Task: estimate the DFT (r2SCAN) result for In2Al3As3P2 (Imm2) (at 2 GPa).
Answer: lattice parameter along the a axis 4.039 angstrom, cell parameter along the b axis 4.039 angstrom, c 28.62 angstrom, theoretical density 4.248 g/cm^3, mean nearest-neighbour (NN) spacing 2.450 angstrom and min. P–1NN distance 2.396 angstrom

Q: What does DFT-PBEsol give for Er2BiTe (R-3m)?
A: The lattice parameter along the a axis is 4.413 angstrom, the c is 21.68 angstrom, the theoretical density is 9.146 g/cm^3, the mean nearest-neighbour (NN) spacing is 3.115 angstrom, the min. Er–1NN distance is 3.106 angstrom and the longest center-to-vertex distance in the Er coordination polyhedron is 3.140 angstrom.

Task: estimate the DFT (r2SCAN) result for tetragonal K2CdSnS4 (I-4).
Answer: lattice parameter along the a axis 7.302 angstrom, c 8.656 angstrom, theoretical density 3.148 g/cm^3, mean nearest-neighbour (NN) spacing 2.622 angstrom and K–neighbour distance averaged over the 4 closest atoms 3.205 angstrom
Experimentally, K2CdSnS4 (monoclinic) has a density of 3.209 g/cm³ (X-ray density).

Task: estimate the DFT (r2SCAN) result for Ni5Sn (Cmmm).
Answer: lattice parameter along the a axis 3.678 angstrom, cell parameter along the b axis 10.59 angstrom, c 3.642 angstrom, theoretical density 9.649 g/cm^3, mean nearest-neighbour (NN) spacing 2.484 angstrom and Sn–neighbour distance averaged over the 12 closest atoms 2.593 angstrom

Q: What does DFT-PBEsol give for tetragonal Sc3Co2Ga (P4/mmm)?
A: The lattice parameter along the a axis is 3.137 angstrom, the c is 9.645 angstrom, the theoretical density is 5.641 g/cm^3 and the mean nearest-neighbour (NN) spacing is 2.696 angstrom.

Q: What does DFT-PBEsol give for trigonal Na2SrO2 (P-3m1)?
A: The lattice parameter along the a axis is 3.746 angstrom, the c is 6.186 angstrom, the theoretical density is 3.658 g/cm^3 and the mean nearest-neighbour (NN) spacing is 2.381 angstrom.

Task: estimate the hybrid DFT (HSE06) result for orthorhombic perovskite yttrium indium oxide (under biaxial strain of +1.5% in the (001) plane).
Answer: lattice parameter along the a axis 5.867 angstrom, cell parameter along the b axis 8.268 angstrom, c 5.397 angstrom, theoretical density 6.386 g/cm^3, mean nearest-neighbour (NN) spacing 2.161 angstrom and min. In–1NN distance 2.124 angstrom

Task: estimate the rVV10 result for trigonal Ti2Sn3S7Se3 (P3m1) (+1.5% uniaxial strain parallel to [11-20]).
Answer: lattice parameter along the a axis 3.683 angstrom, c 29.42 angstrom, theoretical density 4.349 g/cm^3, longest center-to-vertex distance in the S coordination polyhedron 2.625 angstrom and ⟨ε_⊥⟩ -0.389 %

Task: estimate the DFT (r2SCAN) result for InPS4 (I-4).
Answer: lattice parameter along the a axis 5.742 angstrom, c 9.047 angstrom, theoretical density 3.051 g/cm^3, mean nearest-neighbour (NN) spacing 2.119 angstrom, min. In–1NN distance 2.499 angstrom and longest center-to-vertex distance in the In coordination polyhedron 2.499 angstrom
Measurements on InPS4 (I-4) find a = 5.623, c = 9.058 Å (diffraction) and a density of 3.16 g/cm³ (tetragonal).

Q: What does DFT (r2SCAN) give for tetragonal GaAl2As3 (I-4m2) (at 1 GPa)?
A: The lattice parameter along the a axis is 3.999 angstrom, the c is 16.92 angstrom, the theoretical density is 4.278 g/cm^3, the mean nearest-neighbour (NN) spacing is 2.445 angstrom, the min. Ga–1NN distance is 2.449 angstrom and the longest center-to-vertex distance in the Ga coordination polyhedron is 2.449 angstrom.

Q: What does DFT (r2SCAN) give for ScRhGa5 (P4/mmm)?
A: The lattice parameter along the a axis is 4.207 angstrom, the c is 6.640 angstrom, the theoretical density is 7.016 g/cm^3 and the mean nearest-neighbour (NN) spacing is 2.611 angstrom.

Task: estimate the DFT (r2SCAN) result for Sr2MgAlIn2 (Cm).
Answer: lattice parameter along the a axis 11.74 angstrom, cell parameter along the b axis 4.953 angstrom, c 8.157 angstrom, theoretical density 4.367 g/cm^3, mean nearest-neighbour (NN) spacing 3.052 angstrom and lattice parameter β (conventional cell) 133.0 deg

Task: estimate the DFT (r2SCAN) result for tetragonal NbRuNiAl (I-4m2).
Answer: lattice parameter along the a axis 4.020 angstrom, c 6.928 angstrom, theoretical density 8.294 g/cm^3 and mean nearest-neighbour (NN) spacing 2.653 angstrom

Q: What does hybrid DFT (HSE06) give for tetragonal perovskite potassium niobium oxide?
A: The lattice parameter along the a axis is 3.954 angstrom, the c is 4.150 angstrom, the theoretical density is 4.607 g/cm^3, the mean nearest-neighbour (NN) spacing is 2.076 angstrom and the longest center-to-vertex distance in the O coordination polyhedron is 1.988 angstrom.
Experimentally, it has a = 3.997, c = 4.063 Å (tetragonal). Experimentally, KNbO3 (orthorhombic, Amm2) has a density of 4.621 g/cm³ (single crystal).

Task: estimate the DFT (r2SCAN) result for orthorhombic InGaAl2Sb4 (Amm2).
Answer: lattice parameter along the a axis 4.426 angstrom, cell parameter along the b axis 8.865 angstrom, c 12.51 angstrom, theoretical density 4.908 g/cm^3, mean nearest-neighbour (NN) spacing 2.685 angstrom and Al–neighbour distance averaged over the 4 closest atoms 2.684 angstrom

Task: estimate the hybrid DFT (HSE06) result for BiGaO3 (Cm).
Answer: lattice parameter along the a axis 5.265 angstrom, cell parameter along the b axis 5.232 angstrom, c 4.789 angstrom, theoretical density 8.238 g/cm^3, mean nearest-neighbour (NN) spacing 1.946 angstrom and lattice parameter β (conventional cell) 93.42 deg